DFT results

ordered Cd0.5Hg0.5I2 (P-4m2), neutral Hg_Cd center, 24-atom supercell / vdW-DF2 / theoretical largest gap near E_F: 1.192 eV / theoretical occupied-unoccupied gap: 1.192 eV
In3Ag7Au2 (Amm2) / PBE / E_form: 0.00 eV/atom
beta-germanium nitride / PBE / lattice constant a: 8.157 Å / lattice parameter c: 3.124 Å / mass per unit volume: 5.054 g/cm^3 / average nearest-neighbor distance ⟨d_NN⟩: 1.860 Å / shortest nearest-neighbor distance: 1.858 Å; vs measured: a = 8.038, c = 3.074 Å (powder); Ge3N4 (phase not stated): density 5.25 g/cm³ (300 K)
Al2SeS (P-6m2), under -2.25% of biaxial strain in the (0001) plane / r2SCAN+D4 / theoretical largest gap near E_F: 1.794 eV / theoretical occupied-unoccupied gap: 1.794 eV